Calculated properties

Calculations on monoclinic palladous sulfate (space group C2/c, monoclinic) with PET-OMAD-S (machine-learned potential) yield an average volume per atom of 15 Å3/atom.
With r2SCAN, we obtain for pyrochlore lutetium dititanate ((001) in-plane biaxial strain of +0.5%) an average volume per atom of 11 Å3/atom.
With HSE06, we obtain for tetragonal Y4FeRuNi2 (space group No. 139) (-2.25% biaxial strain in the (110) plane) an average volume per atom of 19 Å3/atom.
With optB88-vdW, we obtain for rhombohedral Lu$_2$PbI$_2$ (space group R-3m, rhombohedral) ((0001) in-plane biaxial strain of -2.25%) an average volume per atom of 34 Å3/atom.
With MACE-MPA-0 (machine-learned potential), we obtain for NiAs-type NbS (space group P63/mmc) (+2% uniaxial strain along [1-100]) an average volume per atom of 16 Å3/atom. Experimentally, unstrained NbS (P63/mmc) has a volume of 15.42 Å³/atom (diffraction).
Calculations on cubic MnPd$_2$Sn (space group Fm-3m, cubic) with HSE06 yield an average volume per atom of 17 Å3/atom. As measured, it has a volume of 16.25 Å³/atom (diffraction).
With LDA, we obtain for rhombohedral In$_2$AsSb (space group R-3m, rhombohedral) an average volume per atom of 24 Å3/atom.
Calculations on monoclinic La$_3$FeNiAu$_2$ (space group Cm, monoclinic) with HSE06 (remark: not the ground state; doubtful) yield an average volume per atom of 25 Å3/atom.
With PBEsol, we obtain for tetragonal Cs$_2$Ag$_2$SeTe (space group P4mm, tetragonal) an average volume per atom of 32 Å3/atom.
Calculations on MoWRh4Cu2 (space group Cmmm) with PBEsol (remark: doubtful: it relaxed to a cell whose proportions differ from the given one's by over 8%) yield an average volume per atom of 13 Å3/atom.
With PBEsol, we obtain for Sr3Sc2O6 (space group I4/mmm) (-2.4% biaxial strain in the (001) plane) an average volume per atom of 14 Å3/atom.
With SevenNet-l3i5 (machine-learned potential), we obtain for orthorhombic caesium nitrate (space group Pmmn, orthorhombic) an average volume per atom of 19 Å3/atom. Measurements on CsNO3 (P31) find a volume of 17.70 Å³/atom (diffraction).
Calculations on monoclinic RbKN$_2$F (space group C2/m, monoclinic) with PBEsol yield an average volume per atom of 20 Å3/atom.
Calculations on orthorhombic WSi$_3$C$_4$ (space group Amm2, orthorhombic) with TM yield an average volume per atom of 11 Å3/atom.
With BLYP, we obtain for MgHgTe2 (space group P-4m2) (-1% biaxial strain in the (001) plane) an average volume per atom of 38 Å3/atom.
With PBEsol, we obtain for monoclinic Sr$_2$ThLi$_2$Te$_5$ (space group C2/m, monoclinic) an average volume per atom of 31 Å3/atom.